compound & space group & system & functional & remark & calculated band gap [eV] & experiment \\
\hline
Cd2 S1 Se1 & P3m1 & (11$\bar{2}$0) facet, 10.5 Å film & DFT-PBE & - & 1.59 & - \\
MnP-type CrP & Pnma & (001) surface, 8.9 Å film & DFT-PBE & doubtful & 0.00 & - \\
Ga5 P4 Sb1 & Imm2 & (100) facet, 6.0 Å film & HSE06@PBE & - & 0.99 & - \\
N1 Ti1 & - & (001) facet, 10.4 Å film & rev-vdW-DF2 & - & 0.00 & bulk N1 Ti1 (rock-salt (B1), Fm-3m): band gap 0 eV (a metal, no gap) \\
PbSb2O6-type SrSb$_{2}$O$_{6}$ & P$\bar{3}$1m & (11$\bar{2}$0) facet, 8.0 Å film & hybrid DFT (HSE06) & - & 3.46 & bulk SrSb2O6 (P-31m): band gap 5.0 eV (powder, optical) \\
MoSSe & P3m1 & sheet, 3 layers & DFT (LDA) & - & 0.76 & MoSSe (P3m1): optical gap 1.68 eV (film, 1 layer, photoluminescence) \\
C2 Ge1 Pb3 & P3m1 & (11$\bar{2}$0) facet, 4.0 Å film & DFT-PBE & - & 0.50 & - \\
diamond cubic Si & Fd-3m & (111) surface, 9.4 Å film, hydrogen-capped & DFT-PBEsol & - & 1.01 & bulk Si (diamond structure, Fd-3m): band gap 1.12 eV \\
Bi1 S2 Sb1 Te1 & Cm & - & PBE+D3(BJ) & - & 0.91 & - \\
SiSn & Pmma & (001) surface, 6.1 Å film, hydrogen-capped & DFT-PBE & - & 1.04 & - \\
TiO2(B) & C2/m & (001) surface, 12.5 Å film & DFT-PBEsol & - & 2.54 & TiO2 (TiO2 (B), C2/m): band gap 3.0 eV (n-type) \\
ZnTe & F-43m & (110) surface, 8.7 Å film & HSE06@PBE & - & 2.62 & bulk ZnTe (F-43m): band gap 2.26 eV \\
trigonal Te & - & (0001) facet, 7.9 Å film & DFT-PBEsol & - & 0.00 & bulk Te (hexagonal, P3121): band gap 0.32 eV (electrical conductivity) \\
In2 Ni1 & I4/mcm & - & DFT-PBEsol & - & 0.00 & - \\
As1 Ga2 In2 P2 Sb1 & Cm & - & DFT-PBEsol & - & 0.00 & - \\
rocksalt PbS & - & (001) facet, 14.7 Å film & HSE06@PBE & - & 1.13 & bulk PbS (Fm-3m): band gap 0.4 eV (298 K) \\
gahnite (ZnAl$_{2}$O$_{4}$) & - & - & PBE0 & - & 6.67 & - \\
Zr2Se3S & Cm & - & hybrid DFT (HSE06) & doubtful: the step to a band edge, which was taken from another method's bands, may not hold here & 0.80 & - \\
Al1 In1 Li2 Te4 & I$\bar{4}$ & - & hybrid DFT (HSE06) & - & 2.64 & - \\
Bi3 Fe2 Ni1 S8 & R3m & - & PW91 & doubtful & 0.00 & - \\
Ge1 Sb2 Se4 & R3m & - & rev-vdW-DF2 & - & 0.26 & - \\
Ga1 Ni2 Zn1 & P4/mmm & (110) facet, 10.1 Å film & DFT (r2SCAN) & - & 0.00 & - \\
stishovite (SiO2) & P42/mnm & (001) surface, 8.1 Å film & HSE06@PBE & - & 4.55 & bulk SiO2 (P42/mnm): optical gap 8.75 eV (single crystal, 290 K, optical absorption threshold) \\
Hf2 S3 Se3 Ti1 & Cm & - & r²SCAN+D3(BJ) & - & 0.45 & - \\
Cd1 Mg1 O4 Zn2 & P3m1 & (11$\bar{2}$0) facet, 6.6 Å film & DFT (LDA) & - & 1.38 & - \\
As1 Be1 Li1 & P4/nmm & (100) facet, 7.5 Å film & HSE06@PBE & - & 1.94 & - \\
Cd4 S3 Se1 & P$\bar{4}$3m & - & DFT-PBEsol & - & 0.84 & - \\
Mg1 S2 Zn1 & R3m & - & DFT-PBE & - & 2.50 & - \\
Br1 K1 O3 & R3m & (11$\bar{2}$0) facet, 11.8 Å film & DFT (r2SCAN) & - & 4.58 & - \\
alpha-NaAlO$_{2}$ & - & (11$\bar{2}$0) facet, 8.6 Å film & DFT (r2SCAN) & - & 3.77 & - \\
O4 P1 Y1 & - & (100)-oriented film, about 10 Å thick, with S for the outermost O & DFT-PBEsol & - & 2.80 & - \\
AlIn3Sb4 & P-43m & - & AM05 & - & 0.50 & - \\